As measured, Fe2CuO4 (phase not stated) has a formation enthalpy of -231.35 kcal/mol (298 K). r2SCAN predicts that Fe2CuO4 (Cm, no. 8) has an E_f of -1.37 eV/atom.
r2SCAN+rVV10 gives CuIn5Se8 (P-42m) an E_f of -0.63 eV/atom.
r2SCAN gives TaTiNaO5 (P2_1/m, no. 11) an E_f of -2.99 eV/atom.
r2SCAN predicts that Fe7W6 mu phase has an E_f of 0.13 eV/atom.
HSE06 predicts that NaYS2 (R-3m) has an E_f of -2.06 eV/atom.
PBE gives Na2HgSnS4 (Pc) an E_f of -0.68 eV/atom.
r2SCAN+U+rVV10 predicts that MnSe2O5 (C2/c, no. 15) has an E_f of -1.22 eV/atom.
r2SCAN predicts that NaB2AsO6 (P1, no. 1) has an E_f of -2.08 eV/atom.
r2SCAN gives B11 AgZr an E_f of -0.12 eV/atom.
PBE gives Tm2Si2O7 (C2/m) an E_f of -3.25 eV/atom.
PBE predicts that PrSiB3 (Cmmm, no. 65) has an E_f of -0.47 eV/atom.
r2SCAN+rVV10 gives VCuK2S4 (Fddd, no. 70) an E_f of -1.19 eV/atom.
r2SCAN gives BaB3O5Cl (P-421m) an E_f of -2.69 eV/atom.
r2SCAN+rVV10 predicts that BiIrZr (F-43m, no. 216) has an E_f of -0.78 eV/atom.
PBEsol predicts that AuLiO2 (C2/m, no. 12) has an E_f of -0.89 eV/atom.
r2SCAN gives TlKTe (P6_3/mmc, no. 194) an E_f of -0.74 eV/atom.
Measurements on KSH (R-3m) find a formation enthalpy of -63.2 kcal/mol, or -0.914 eV/atom (298 K). r2SCAN gives KSH (P2_1/m, no. 11) an E_f of -0.91 eV/atom.
r2SCAN predicts that Ca (P6/mmm) has an E_f of 0.05 eV/atom.
Experiment gives OsO2 (P42/mnm) a formation enthalpy of -295.8 kJ/mol, or -1.022 eV/atom (298.15 K, solid-electrolyte emf with DSC heat capacity). PBEsol gives OsO2 (C2/m) an E_f of -0.96 eV/atom.
PBE predicts that CoCaH5 (Immm, no. 71) has an E_f of -0.22 eV/atom.
r2SCAN+rVV10 predicts that Zn4CsP3 (P4/mmm, no. 123) has an E_f of -0.42 eV/atom.
r2SCAN gives Sr2CaF6 (P3112) an E_f of -4.23 eV/atom.
r2SCAN+D4 predicts that (C4H8S2)(Br2) (P-1, no. 2) has an E_f of -0.12 eV/atom.
r2SCAN+rVV10 predicts that Cs2PtF6 (P-3m1) has an E_f of -2.44 eV/atom.
r2SCAN gives MnPtF6 (C2/m) an E_f of -2.01 eV/atom.
When TlI (Cmcm) is measured, the formation enthalpy is -31.1 kcal/mol (298 K). PBE gives CsCl-type TlI (Pm-3m, no. 221) an E_f of -0.63 eV/atom.
r2SCAN gives V5AlB2 (I4/mcm) an E_f of -0.49 eV/atom.
Experiment gives MoNiO4 (C2/m) a formation enthalpy of -251.3 kcal/mol (298 K). r2SCAN gives wolframite-type MoNiO4 (P2/c, no. 13) an E_f of -1.84 eV/atom.
r2SCAN gives PtTi (Cmcm, no. 63) an E_f of -1.00 eV/atom.
r2SCAN predicts that MnVGe (P-62m, no. 189) has an E_f of -0.27 eV/atom.
r2SCAN+rVV10 gives ZrLi2N2 (P-3m1, no. 164) an E_f of -1.35 eV/atom.
r2SCAN predicts that Cu3LiO4 (Pm-3n, no. 223) has an E_f of -0.98 eV/atom.